1. BaIrO6Pd (P312), biaxial ε∥ = -1.6%, (0001) plane: HSE06 atomic volume 14.8 A^3/atom
2. Al2GaV3Zn6 (C2/m): SOGGA11 atomic volume 14.9 A^3/atom
3. Hf2Mo3Nb (R-3m): HSE06 average DOS within approximately ±0.2 eV of the Fermi level 0.455 states/eV per atom
4. AsCdPPb (I212121), same cell size and shape as CdSnPAs: HSE06 calculated energy band gap 0.00 eV
5. CdI2-type SiS2 (P-3m1), +0.75% uniaxial strain along [11-20]: HSE06+D3(BJ) calculated minimum vertical band gap 2.884 eV, energy difference ΔE with respect to the unstrained lattice 0.621 meV atom⁻¹, tension-positive uniaxial stress 1.610 GPa
6. Ir3O8W (Immm): TM (remark: doubtful: the cell and its end members may not have kept one structure) E_mix (ref. IrO2 and WO2, both P42/mnm) -20.28 meV atom⁻¹
7. La2O6TiZn (R-3): MS-B86bl atomic volume 12.6 A^3/atom [measured: La2O6TiZn (P21/c): volume = 12.33 Å³/atom (diffraction)]
8. Cd3SeTe2 (P63mc): evGW0@r2SCAN calculated minimum vertical band gap 1.303 eV
9. Sr6ZrO8 (Fm-3m): MACE-MPA-0 (machine-learned potential) (remark: without LO-TO splitting) top zone-centre optical mode 527 1/cm
10. CuLa2LiO2S2 (P-4m2): rMS-RPBEl formation enthalpy -2.21 eV per atom
11. AlPdRhZn (P4mm), at p = 12 GPa: HSE06 (remark: without LO-TO splitting) top zone-centre optical mode 367 1/cm
12. AlAsInP (Pmm2), under uniaxial strain of +0.75% in the [001] direction: r²SCAN lowest optical phonon frequency at Γ (imaginary shown as negative) 50.27 1/cm
13. HgMg2S4Zn (P3m1), at p = 1 GPa: PBEsol lowest optical phonon frequency at Γ (imaginary shown as negative) 27.62 1/cm
14. zinc-blende BeO: PBEsol (remark: without LO-TO splitting) top zone-centre optical mode 719 1/cm [measured: BeO (bromellite, P63mc): highest zone-centre phonon = 1097 cm⁻¹ (Raman)]
15. GaInTe3 (Cmc21): PET-MAD-S 1.6+D3(BJ) (machine-learned potential) atomic volume 31.8 A^3/atom
16. O6TaYZr (P42nm): PBEsol calculated minimum vertical band gap 3.416 eV
17. Al3As3GaP (Cm), (010) biaxial strain, ε∥ = -1.5%, ε⊥ = 0: GFN1-xTB (tight binding) energy difference ΔE with respect to the unstrained lattice 4.970 meV atom⁻¹, mean in-plane stress (negative in compression) -2.509 GPa
18. La4Hg3Zn (P4/mmm), at 8 GPa: PBEsol atomic volume 24.5 A^3/atom
19. CSi (Imm2): PBEsol formation enthalpy 0.39 eV per atom [measured: CSi (phase not stated): formation enthalpy = -65.3 kJ/mol (298 K, marked uncertain)]
20. As2ScY (R-3m), same cell size and shape as YScSb2: HSE06 calculated energy band gap 0.00 eV
21. ordered Mg0.8Zn0.2Se (I-4m2): r2SCAN0 calculated minimum vertical band gap 4.261 eV
22. GaN3ScY (P3m1), under uniaxial strain of +1.5% in the [1-100] direction: LDA energy difference ΔE with respect to the unstrained lattice 1.463 meV atom⁻¹, tension-positive uniaxial stress 2.845 GPa
23. ordered Nb2.5Ta0.5Ir (P-4m2): TM average DOS within approximately ±0.2 eV of the Fermi level 0.612 states/eV per atom
24. D022 Al3Ta (I4/mmm), biaxial ε∥ = -1%, (001) plane: HISS+SOC atomic volume 15.3 A^3/atom [measured: unstrained Al3Ta (I4/mmm): volume = 15.75 Å³/atom (293 K, diffraction)]